Computed values

MS2 predicts that a two-dimensional crystal of GeSeTe has a DOS near EF (about ±0.2 eV) of 0.479 states/eV per atom.
HSE06+D3 predicts that Cl (elemental chlorine) (Cmce) (at 1.5 GPa) has a volume per atom of 26 Å3/atom. In the lab, Cl (Cmce) at ambient pressure shows a volume of 28.35 Å³/atom (100 K, diffraction).
PET-OMAD-S (machine-learned potential) predicts that MgCdCu3Al (P6_3mc) has a GH of 50.35 GPa, a Hill Young's modulus EH of 128.9 GPa, a c11 of 171.1 GPa, a c12 of 60.13 GPa, a c13 of 58.08 GPa and a c33 of 185.9 GPa.
DFT-r2SCAN gives BaCu2InS4 (I-42m) a formation enthalpy of -0.9 eV per atom.
B3PW91 predicts that ordered Cd0.2Hg0.8Se (I-4) has a calculated minimum direct band gap of 0.324 eV.
DFT-r2SCAN predicts that CrPt (Pmma) (-3% biaxial strain in the (001) plane, other dimensions held) has a calculated band gap of 0.0 eV.
MACE-MPA-0 (machine-learned potential) predicts that Ba2GaNbO6 (P4/mmm) has a GH of 80.20 GPa, a Hill Young's modulus EH of 201.0 GPa, a c11 of 259.2 GPa, a c12 of 88.10 GPa, a c13 of 90.49 GPa and a c33 of 181.1 GPa.
DFT-HSE06 gives Ga5NPAs3 (Cm) (at 2 GPa) a calculated band gap of 0.8 eV.
DFT-PBEsol predicts that ordered Sr3Si0.75Ge0.25O (Pm) (+1.5% uniaxial strain along [001]) has an average electron effective mass of 0.13 m0.
DFT-HSE06 gives Ta2CrMn (Fm-3m) a DOS near EF (about ±0.2 eV) of 0.742 states/eV per atom and an average vF of 4.390 10⁵ m/s.
DFT-HSE06 predicts that MgZn6Se5Te2 (R3m) has a calculated band gap of 1.3 eV.
DFT-HSE06 predicts that Pb2CdS3 (I4/mmm) has a calculated band gap of 0.8 eV.
DFT-PBEsol gives YFeTl5 (I4/mmm) a longitudinal wave velocity of the polycrystalline aggregate of 2.856 km/s, a polycrystalline shear wave velocity of 1.502 km/s and a Debye characteristic temperature from elastic data of 173.9 K.
SCAN+rVV10 gives TiPd2Co (P4/mmm) (on the lattice of HfPd2Co) (remark: doubtful) a magnetic moment per atom of 0.2 μ_B/atom.
WC predicts that Fe9CoPt2 (C2/m) (+4.5% biaxial strain in the (001) plane) has a DOS near EF (about ±0.4 eV) of 0.774 states/eV per atom, a spin polarization near the Fermi level of -57.10 % and a maximum spin magnetic moment on a single atom of 2.821 Bohr magnetons.
DFT-r2SCAN gives ordered Mg0.25Cd0.25Zn0.5S (I-42m) a formation enthalpy of -1.1 eV per atom.
MACE-MPA-0 (machine-learned potential) gives TiCoSi (P-62m) (-3% biaxial strain in the (10-10) plane) a volume per atom of 13 Å3/atom.
HSE06+D3 predicts that C9H8ClNO3 (P-1) (at 1.5 GPa) has a calculated band gap of 4.1 eV.
HSE06+D3 gives He (helium) (Fm-3m) (at 4.5 GPa) (remark: doubtful: two programs disagree under rVV10) a unit cell dimension a of 3.207 Å, a nearest-neighbor distance averaged over all atoms of 2.268 Å and a mean bond length between the He site and its 12 nearest neighbours of 2.268 Å.
RPA@r2SCAN gives SrLiAs (P6_3/mmc) (remark: doubtful: it includes the strain energy of another functional's geometry) a formation enthalpy of -1.2 eV per atom.
DFT-PBEsol predicts that ordered ZnGeAs0.5PSb0.5 (P1) has an average electron effective mass of 0.05 m0.
DFT-PBEsol predicts that Mn2HgS2Te (I-4m2) (remark: not the ground state) has a volume per atom of 25 Å3/atom.
TPSS gives α-Sr2CrO4 a magnetic moment per atom of 0.3 μ_B/atom.
DFT (LDA) gives MnIrO4 (P2/m) a DOS near EF (about ±0.2 eV) of 0.505 states/eV per atom, a spin polarization near the Fermi level of 30.42 % and a maximum spin magnetic moment on a single atom of 2.674 Bohr magnetons.
DFT-PBEsol predicts that ordered Zr1.5Ti0.5CIn (P3m1) has a formation enthalpy of -0.8 eV per atom.
rVV10 predicts that omega-phase titanium (+2.4% shear strain between [11-20] and [1-100]) has a DOS near EF (about ±0.2 eV) of 1.037 states/eV per atom and an average vF of 2.136 10⁵ m/s.
r2SCAN+D3(BJ) gives NbWZr2S8 (P3m1) (at 0.5 GPa) a unit cell dimension a of 3.394 Å, a c-axis length of 24.38 Å, a crystal density of 4.887 g cm⁻³, a nearest-neighbor distance averaged over all atoms of 2.502 Å, a minimum first-shell coordination distance d_min of S of 2.460 Å and a longest S–neighbour distance in the first coordination sphere of 2.538 Å.
PET-MAD-S 1.6 (machine-learned potential) predicts that HfMoN2 (P-6m2) (-2.25% biaxial strain in the (10-10) plane) has a volume per atom of 11 Å3/atom.
MN15-L gives Hf4IrRh3As4 (P-43m) an average electron effective mass of 0.28 m0.
HSE12 predicts that Ti2Ni (I4/mcm) has a calculated band gap of 0.0 eV.
SevenNet-l3i5 (machine-learned potential) gives Fe4Pd3Ni (I4/mmm) (remark: without LO-TO splitting) a highest Γ-point phonon frequency of 317 cm^-1.
DFT-PBEsol predicts that Ti2RuNiBi2 (I-42d) has an orientationally averaged effective hole mass (harmonic average) of 0.714 m0.